First-principles data

DFT-PBE predicts that Ba2 Bi1 O6 Sc1 [No. 12] has a calculated band gap of 1.63 eV. DFT (r2SCAN) gives B4 Co6 Hf1 Sc1 [No. 191] an E$_f$ of -0.47 eV/atom. hybrid DFT (HSE06) predicts that Ba1 Cu1 S3 Y1 [No. 63] has a calculated band gap of 2.11 eV. DFT-PBE gives O3 Si1 Sn1 [No. 160] an E$_f$ of -1.69 eV/atom. DFT (r2SCAN) gives LuCo4B4 [P42/nmc] a ρ of 8.89 g/cc and a D(E$_F$) of 0.30 per eV per atom. DFT (r2SCAN) gives Ni3 S2 Sb2 [No. 199] an E$_f$ of -0.33 eV/atom. DFT (r2SCAN) gives Ba2 Sn1 Zn3 [No. 191] a mean atomic volume of 30.3 Å3/atom. DFT-PBE predicts that F2 V1 [No. 205] has a calculated direct gap E$_g$^dir of 1.58 eV. G0W0 from r²SCAN (with r²SCAN's spin-orbit coupling added) gives Br6 Cs2 Se1 [No. 164] a calculated min. direct gap (G0W0, incl. SOC) of 3.59 eV and a calculated offset of the smallest direct gap above the band gap in G0W0 with SOC of 0.21 eV. DFT (r2SCAN) predicts that K1 Si1 [No. 218] has a ρ of 1.78 g/cc, a formation energy ΔE$_{cp}$ relative to the most competing phases of -124 meV atom⁻¹ and a cohesive energy (E$_{coh}$) of 2.90 eV/atom. DFT-PBE predicts that Au3 Cs4 Ni1 O1 [No. 8] has a mean atomic volume of 38.5 Å3/atom. DFT (r2SCAN) predicts that beta-Co (spin polarisation off) has an E$_f$ of 0.50 eV/atom. When Co (β, fcc, Fm-3m) is measured, the formation enthalpy is 0.11 kcal/mol (298 K, relative to α hexagonal Co). HSEsol gives Ca3 In1 P3 [No. 62] a mean atomic volume of 23.5 Å3/atom. DFT (r2SCAN) predicts that Ce2 Cl3 N1 [No. 72] has a mean atomic volume of 24.0 Å3/atom. When it is measured, the volume is 23.98 Å³/atom (293 K, diffraction). r²SCAN+U gives F6 Rb2 Ti1 V1 [No. 12] a ρ of 3.73 g/cc and a formation energy ΔE$_{cp}$ relative to the most competing phases of 134 meV atom⁻¹. DFT (r2SCAN) gives Ge1 Nb2 Ni3 [No. 194] a magnetic moment of 0.52 Bohr magnetons per atom. r²SCAN+rVV10 predicts that Be1 O4 P1 Rb1 [No. 173] has a ρ of 3.49 g/cc, a formation energy ΔE$_{cp}$ relative to the most competing phases of 28 meV atom⁻¹ and a cohesive energy (E$_{coh}$) of 5.52 eV/atom. DFT-PBE predicts that Mg3 Ni2 Tb2 [No. 65] has an elastic shear modulus of 21 GPa and a Young's modulus E of 55 GPa. DFT (r2SCAN) predicts that Ca1 Ge1 Ni1 [No. 62] has a magnetic moment of 0.00 Bohr magnetons per atom. r²SCAN+rVV10 predicts that Mo3 Nb1 Re3 [No. 187] has an incompressibility of 303 GPa, an elastic shear modulus of 97 GPa and a Young's modulus E of 264 GPa. hybrid DFT (HSE06) predicts that Fe3 Ge1 O12 Sm4 [No. 1] has a mean atomic volume of 13.6 Å3/atom. r²SCAN+U predicts that O8 P2 Rb2 V1 [No. 62] has a ρ of 3.19 g/cc and a formation energy ΔE$_{cp}$ relative to the most competing phases of 7 meV atom⁻¹. DFT (r2SCAN) gives Al1 Be4 Mn1 [No. 216] a site magnetic moment (max.) of 2.87 μB, a saturation magnetic polarisation J$_s$ of 0.00 T, an absolute value of the spin polarization at E$_F$ of 0.0 % and an energy of the lowest non-ferromagnetic order relative to the ferromagnetic state of -159 meV per magnetic atom. DD-r²SCANH gives F2 H2 Na2 O10 S3 [No. 13] an offset of the lowest direct gap above the band gap computed with DD-r²SCANH of 0.27 eV.